Computed values

compound, symmetry, experimental value, functional, remark, atomic volume [Å3/atom]
Ba2RhAuN, "P4/mmm, #123", -, PET-OMat-S (machine-learned potential), -, 25.7
Sc3VRu4, P4/mmm, -, r2SCAN, -, 15.5
La2CoMnO6, P21/c, -, HSE06, -, 11.8
RaCd2As2, "P-3m1, #164", -, PBEsol, -, 27.8
FeOs3In12, Amm2, -, AM05, -, 21.8
LaYMg2Cd4, "P4/mmm, #123", -, SevenNet-0 (machine-learned potential), -, 24.9
Cs4TeSeO8, "Cmmm, #65", -, r2SCAN, -, 17.8
Sn3Si3N8, "Cc, #9", -, HSE06, -, 13.3
Ca4BiSb3Se8F4, "I4mm, #107", -, SevenNet-l3i5+D3(BJ) (machine-learned potential), -, 22.5
Cd2Zn4S2Te3Se, "C2, #5", -, Stillinger-Weber (force field), doubtful: it relaxed to a cell whose proportions differ from the given one's by over 8%, 24.3
CsKCa2Sb2, P4mm, -, vdW-DF2, -, 43.6
monoclinic sodium antimony disulfide, -, NaSbS2 (P-1): volume = 23.95 Å³/atom (diffraction), r2SCAN, -, 24.3
Zn4Cu3Ag, "R-3m, #166", -, SevenNet-0 (machine-learned potential), -, 14.0
W4MoS6Te4, "Cm, #8", -, PET-MAD-S 1.6+D3(BJ) (machine-learned potential), -, 21.2
CrMn2C, "Cmcm, #63", -, r2SCAN, -, 9.1
RuBi2, Pnnm, -, PBEsol, -, 23.5
Sr4MgZnSb2As2, Cm, -, r2SCAN, -, 30.7
Fe4Pd5, "I4/mmm, #139", -, PBEsol, -, 13.4
Sc6S5, "C2/m, #12", -, r2SCAN, -, 18.7
Co11Si5, "Pm-3m, #221", -, PBEsol, -, 10.4
Mg5Zn4, "I4/mmm, #139", -, PBEsol, -, 17.9
Y2Pd5Ge2, "P4/mmm, #123", -, r2SCAN, -, 17.7
scandium monogermanide (ScGe), "I41/amd, #141", -, PBEsol, -, 18.6
Sc2In2Ga3N7, "Cm, #8", -, PBEsol, -, 10.9
NiPd3Pt4Bi8, P-3m1, -, PET-OMat-S (machine-learned potential), -, 23.0
YMoN3, "C2/c, #15", -, r2SCAN, -, 14.9
La5TlSeS3, Cm, -, r2SCAN, -, 28.1
Ba2Ca2Ag4TeS3F4, I4mm, -, PBEsol, -, 19.4
Ti2MoCo, "P4/mmm, #123", -, SevenNet-l3i5 (machine-learned potential), -, 14.5
Fe2O3, R-3c, volume = 10.06 Å³/atom (diffraction), BEEF-vdW, "doubtful: the run may have ended in a false, metastable or unconverged electronic or spin state", 8.9
half-Heusler HfRuSb, -, -, r2SCAN+SOC, -, 20.7
RbKCdSn, Amm2, -, PBEsol, -, 38.4